Calculated properties

## RhFe (Pm3̄m), on the lattice of CoFe
SCAN results
magnetic moment: 2.1 μB/atom
expt.: unstrained RhFe (CsCl-type, Pm-3m): saturation moment per atom = 1.85 μB (polycrystal, 52.0 at.% Rh; high-temperature ferromagnetic phase, extrapolated to 0 K, magnetization)

## Li₈WO₆ (R3̄)
PBEsol results
remark: doubtful
density of states within about 0.4 eV of the Fermi level: 0.454 states/eV per atom

## BC8 carbon
PBE+D3 results
energy relative to the R-3 structure: -123.2 meV/atom

## NiFe (P6̄m2)
SevenNet-0 (machine-learned potential) results
volume: 11 Å³/atom
expt.: NiFe (P4/mmm): volume = 11.49 Å³/atom (diffraction)

## La₂MnFeO₆ (P4/mmm), at 5 GPa
PBEsol results
remark: doubtful
magnetic moment: 0.6 μB/atom

## YSc6N7 (R-3m), -0.5% biaxial strain in the (0001) plane
PBEsol results
density of states within about 0.4 eV of the Fermi level: 0.044 states/eV per atom
energy relative to the unstrained cell: 0.936 meV/atom
mean in-plane stress, positive in tension: -2.376 GPa

## Cd2AsBr, sheet, +2.4% uniaxial strain in its plane, at right angles to a shortest lattice vector, other dimensions held
r²SCAN results
remark: doubtful
electron affinity: 4.5 eV

## Li₂WO₄ (lithium tungstate) (Fd3̄m)
SevenNet-l3i5 (machine-learned potential) results
volume: 11 Å³/atom
expt.: Li2WO4 (C2/c): volume = 10.36 Å³/atom (diffraction)

## ReMoO₆ (P4/mmm)
PBE results
remark: doubtful
formation energy: -1.8 eV/atom

## InBNP (P3m1)
PBE+D3(BJ) results
remark: without LO-TO splitting
highest zone-center phonon: 793 cm-1

## HfVTi2Si4 (Pmm2)
PBE results
density of states within about 0.2 eV of the Fermi level: 0.558 states/eV per atom

## MgCr₂Te₄ (Fd3̄m), at 5 GPa
r²SCAN+rVV10 results
volume: 26 Å³/atom

## δ-WN (P-6m2), +2% biaxial strain in the (0001) plane
LDA results
lowest optical phonon at the zone centre (negative if imaginary): 472.7 cm⁻¹

## Sb4S3Te3 (R3m)
PBE+D3(BJ) results
density: 5.897 g/cm³
mean distance to the nearest neighbour: 2.873 Å
lattice constant a: 4.074 Å
lattice constant c: 56.77 Å
mean distance from the Sb site to its 6 nearest neighbours: 2.893 Å

## BaZrS₃ (barium zirconium sulfide) (P6₃/mmc)
PBE results
density: 4.146 g/cm³
mean distance to the nearest neighbour: 2.745 Å
lattice constant a: 6.929 Å
lattice constant c: 6.257 Å
mean distance from the S site to its 2 nearest neighbours: 2.565 Å

## GeSe (germanium selenide), two-dimensional (2D) nanosheet
HSEsol results
computed band gap: 1.2 eV

## Ba₂MgFe₄Si₄ (Cmcm)
PBE results
formation energy: -0.3 eV/atom

## Sc₃InN₄ (Pm3̄m), -2.4% biaxial strain in the (001) plane, other dimensions held
PBE results
remark: doubtful
mean electronic relative permittivity: 11.97
long-wavelength refractive index (mean over directions): 3.459

## MnFe2Si (Fm-3m)
SevenNet-l3i5 (machine-learned potential) results
remark: without LO-TO splitting
highest zone-center phonon: 350 cm-1

## Cu2CdSnO4 (P312), +2% biaxial strain in the (10-10) plane
PBEsol results
density of states within about 0.4 eV of the Fermi level: 0.183 states/eV per atom
mean in-plane stress, positive in tension: 4.593 GPa

## BaCaTi₂O₆ (P4mm), -1.5% biaxial strain in the (001) plane
PBE results
strain normal to the (001) plane: 4.911 %

## Cd5ZnS6 (R3), -3% biaxial strain in the (0001) plane
MACE-MPA-0 (machine-learned potential) results
energy relative to the unstrained cell: 13.86 meV/atom
mean in-plane stress, positive in tension: -3.026 GPa

## MnTiO₂Br₂ (Pmm2), +2% biaxial strain in the (001) plane
vdW-DF results
largest spin moment on one atom: 4.460 μB

## MoW3S6Se2 (Cm)
PET-OMAD-S+D3(BJ) (machine-learned potential) results
lowest optical phonon at the zone centre (negative if imaginary): 33.23 cm⁻¹

## Si₇C₆Ge (Imm2)
PBE+D3(BJ) results
density of states within about 0.4 eV of the Fermi level: 0.072 states/eV per atom

## cubic perovskite CsCaF3 (Pm-3m), +1.12% shear strain between [110] and [001]
GW (G₀W₀@PBE) results
computed smallest direct gap: 10.51 eV

## half-Heusler TiNiGe (F-43m)
GW (G₀W₀@LDA) results
computed band gap: 1.0 eV

## B₄AlNAs₄ (R3m)
PBEsol+D3(BJ) results
remark: doubtful: it includes the strain energy of another functional's geometry
formation energy: -0.3 eV/atom

## BaCrNiO4 (Pmmn)
PBE+U results
magnetic moment: 0.6 μB/atom

## Ge₂BiSbSe₅ (R3m), -1% biaxial strain in the (0001) plane
rev-vdW-DF2 results
energy relative to the unstrained cell: 1.587 meV/atom
mean in-plane stress, positive in tension: -0.837 GPa

## α-tungsten carbide
PBE results
lowest optical phonon at the zone centre (negative if imaginary): 565.4 cm⁻¹

## Mo₃InTe₃ (P6₃/m), +2% uniaxial strain along [11-20], other dimensions held
PET-OMAD-S (machine-learned potential) results
remark: without LO-TO splitting
highest zone-center phonon: 267 cm-1